Computed values

Th4N4ClF3 (Cm, monoclinic) by DD-RSH-CAM → calculated band gap 4.1 eV
Ba2AuTlO4 (P4/mmm, tetragonal) by MACE-MPA-0 (machine-learned potential) → lowest optical phonon at the zone centre (negative if imaginary) -63.87 cm⁻¹
Cs2Sn2Br4ClI (Amm2, orthorhombic) by GGA-PBEsol → transverse speed of sound in a polycrystal 1.299 km/s, elastic Debye temperature 128.8 K
Sc2TiS4 (Cmmm, orthorhombic) by GGA-PBEsol → elastic Debye temperature 497.9 K
AgHg2InSe4 (I-42m, tetragonal), (001) in-plane biaxial strain of -2% by GGA-PBEsol (remark: without LO-TO splitting) → top optical phonon 203 cm-1
W3MoC4 (Pmm2) by GGA-PBEsol → phonon-limited resistivity at 300 K 10 μΩ cm
La2Se3 (C2/m, monoclinic) by vdW-DF-cx (remark: doubtful: it includes the strain energy of another functional's geometry) → energy of formation -1.9 eV/atom; vs observed: La2Se3 (I-43d): formation enthalpy = -223 kcal/mol (298 K)
MnS2 (P-3m1) by BEEF-vdW → volume 20 Å³/atom; vs observed: MnS2 (Pa-3): volume = 18.76 Å³/atom (diffraction)
MgScIrPt (F-43m, cubic) by HSE06 hybrid DFT → energy of formation -1.0 eV/atom
TaNi5 (Cmmm), -2.25% biaxial strain in the (001) plane, other dimensions held by GGA-PBEsol → lowest optical phonon at the zone centre (negative if imaginary) 161.0 cm⁻¹
CaAg2Ge2 (I4/mmm, tetragonal), +2% uniaxial deformation along [110] by PET-MAD-S 1.6 (machine-learned potential) (remark: without LO-TO splitting) → top optical phonon 263 cm-1
InYAuAg (F-43m, cubic) by mBEEF → volume 21 Å³/atom
CaNiAg (Imma, orthorhombic) by MACE-MPA-0 (machine-learned potential) → volume 19 Å³/atom
In3GaSe2S2 (R3m, rhombohedral), +3% uniaxial deformation along [11-20] by PET-OMat-S+D3(BJ) (machine-learned potential) → lowest optical phonon at the zone centre (negative if imaginary) 19.56 cm⁻¹
BeCdGeTe4 (I-4, tetragonal) by r2SCAN meta-GGA → lowest optical phonon at the zone centre (negative if imaginary) 53.42 cm⁻¹
SnCdSe2 (P63mc) by rev-vdW-DF2 → calculated band gap 0.4 eV